Calculations on the (010) surface plane of barium pernitride (C2/c, no. 15) (4.4 Å slab) with r2SCAN yield a work function of 1.5 eV.

With r2SCAN, we obtain for the (110) surface of TaNbN2 (Cmc21) (4.1 Å film) a work function of 2.9 eV.

With PBEsol, we obtain for the (100) surface of rutile CrO2 (P42/mnm) (8.8 Å film) a work function of 6.0 eV.

Calculations on the (100) surface plane of AlB2N2P (Imm2, no. 44) (6.4 Å slab) with PBE+D3 yield a work function of 4.3 eV.

When WTe2 (Pmn21) is measured, the work function is 4.9 eV ((001) face, laser ARPES). Calculations on a sheet of WTe2 (Pmn21) (2 layers) with r2SCAN yield a work function of 4.6 eV.

With r2SCAN, we obtain for the (110) surface plane of L21 LuAu2In (9.8 Å slab) a work function of 4.2 eV.

With LDA, we obtain for a 2D sheet of VPBr (P3m1, no. 156) (3-layer slab) (remark: doubtful) a work function of 5.2 eV.

Calculations on the (110) surface plane of Heusler MnNi2Si (8.1 Å slab) with PBE yield a work function of 4.6 eV.

With RPBE, we obtain for the (11-20) surface of AuCuSn2 (P-3m1) (4.2 Å film) a work function of 4.2 eV.

Calculations on the (100) surface plane of RuAl2 (I4/mmm, no. 139) (6.2 Å slab) with PBE yield a work function of 4.3 eV.

Calculations on the (010) surface plane of Ca2ZnSn (Amm2, no. 38) (4.4 Å slab) with PBE yield a work function of 2.3 eV.

With PBE, we obtain for the (10-10) surface of Li5Bi (R32) (4.5 Å film) a work function of 2.9 eV.

With PBEsol, we obtain for the (001) surface plane of Ta2NbSi6 (C222, no. 21) (6.6 Å slab) a work function of 4.2 eV.

Calculations on the (001) surface of Ti2NbN3 (Immm) (18.2 Å film) with r2SCAN yield a work function of 3.3 eV.

With PBE, we obtain for the (100) surface plane of Fe6AlAsN2 (I-42m, no. 121) (5.2 Å slab) a work function of 4.3 eV.

Calculations on a film, in (001) orientation, of lanthanum monotelluride (≈10-Å-thick layer) with WC yield a work function of 2.7 eV.